With DFT-PBEsol, we obtain for SiPb in No. 119 a V/N of 25 Å³/atom.
With DFT-PBEsol, we obtain for Hf4C3N in No. 166 (-1.2% biaxial strain parallel to (11-20)) a unit cell dimension a of 3.218 Å, a c of 31.30 Å, a ρ of 13.44 g/cm^3, an average nearest-neighbour interatomic distance of 2.244 Å, a minimum first-shell coordination distance d_min of C of 2.226 Å and a longest C–X distance (X = first-shell neighbor) of 2.320 Å.
With HSE06@PBE, we obtain for ordered Ga0.25Al0.75N in No. 156 (+1.6% axial strain in the [0001] direction) a calculated band gap of 4.5 eV. Measurements on Ga0.25Al0.75N (alloy, wurtzite, P63mc) find a band gap of 5.25 eV (film, 300 K, deep-UV photoluminescence).
Calculations on Co2RuO4 in No. 74 (-2% axial strain in the [010] direction) with DFT-PBE yield a longest Co–X distance (X = first-shell neighbor) of 1.951 Å and a mean lateral strain ε_lat of 0.637 %.
With hybrid DFT (HSE06), we obtain for ordered Zr0.5Ti0.5O2 in No. 13 a calculated smallest direct gap of 4.410 eV. In experiments on Zr0.5Ti0.5O2 (alloy, Pbcn), the band gap is 3.65 eV (diffuse reflectance at room temperature).
Calculations on ordered Cs0.5Rb0.5Cl in No. 123 with GW (G0W0@LDA) yield a calculated smallest direct gap of 7.423 eV.
With PET-OMat-S (machine-learned potential), we obtain for B1 lithium fluoride (P = 5 GPa) a V/N of 8 Å³/atom. In the lab, LiF (Fm-3m) at ambient pressure shows a volume of 8.17 Å³/atom (diffraction).
Calculations on cubic barium titanate (-0.8% biaxial strain parallel to (001)) with GW (G0W0@PBE) yield a calculated band gap of 3.0 eV. Experimentally, unstrained BaTiO3 (Pm-3m) has a band gap of 3.41 eV (thermal gap from high-temperature equilibrium conductivity (above 600 C), conductivity minimum vs PO2).
Calculations on SnSi5 in Imm2 with revTPSS (remark: doubtful: the gap is so narrow that the bands may be inverted) yield a reciprocal of the direction-averaged inverse hole effective mass of 0.199 m_e.
With DFT-PBEsol, we obtain for fluorite-type tin dioxide a calculated band gap of 0.0 eV. Experimentally, SnO2 (P42/mnm) has a band gap of 3.5 eV (n-type electrode).
With DFT-PBEsol, we obtain for Cu3Mg2CdAs4 in No. 111 a ρ of 5.435 g/cm^3, an average nearest-neighbour interatomic distance of 2.498 Å, a unit cell dimension a of 5.772 Å, a c of 5.973 Å and an average As-site bond length (6 nearest neighbors) of 2.562 Å.
With DFT (r2SCAN), we obtain for a 2D slab of ordered W0.5Mo0.5O3 (strained +1% along both in-plane axes) (remark: doubtful) a CBM depth below vacuum of 8.8 eV.
Calculations on GaSc5N6 in No. 164 with MACE-MPA-0 (machine-learned potential) yield a lowest zone-center optical phonon frequency (negative if imaginary) of 86.03 cm⁻¹.
With optB88-vdW, we obtain for Hf2CS MAX phase an enthalpy of formation of -1.6 eV/atom.
With rev-vdW-DF2, we obtain for Al2Ge4O11 in P-1 (-0.5% uniaxial strain along [010]) a conduction-band effective mass of 0.43 m_e.
Calculations on TlRbH2 in P4/mmm with DFT (r2SCAN) (remark: without LO-TO splitting) yield a highest Γ-point phonon frequency of 736 cm⁻¹.